1. rock-salt AgCl, +1.5% [001] uniaxial strain: r²SCAN+D4 (remark: without LO-TO splitting) maximum zone-center phonon frequency (no LO-TO splitting) 129 cm-1; vs experiment: unstrained AgCl (Fm-3m): highest zone-centre phonon = 119 cm⁻¹ (25 K, far-infrared reflection)
2. Ag₂ZrWS₆ [R3, rhombohedral]: MACE-MPA-0 (machine-learned potential) (remark: without LO-TO splitting) maximum zone-center phonon frequency (no LO-TO splitting) 413 cm-1
3. Co₂NiSi₆ [I4/mmm, tetragonal]: GFN1-xTB (tight binding) (remark: without LO-TO splitting) maximum zone-center phonon frequency (no LO-TO splitting) 374 cm-1
4. Cd4SeS3 [P-43m]: PBEsol (remark: without LO-TO splitting) maximum zone-center phonon frequency (no LO-TO splitting) 277 cm-1
5. fluorite-type NiSi₂, +3% [001] uniaxial strain: r²SCAN (remark: without LO-TO splitting) maximum zone-center phonon frequency (no LO-TO splitting) 344 cm-1
6. KYTi₂O₆ [I4̄2m, tetragonal]: MACE-MPA-0+D3(BJ) (machine-learned potential) (remark: without LO-TO splitting) maximum zone-center phonon frequency (no LO-TO splitting) 800 cm-1
7. Mo₃NbSe₈ [Pmm2, orthorhombic]: GFN1-xTB (tight binding) (remark: without LO-TO splitting) maximum zone-center phonon frequency (no LO-TO splitting) 290 cm-1
8. Hf₂GeO₆ [P3̄m1, trigonal]: MACE-MPA-0 (machine-learned potential) (remark: without LO-TO splitting) maximum zone-center phonon frequency (no LO-TO splitting) 594 cm-1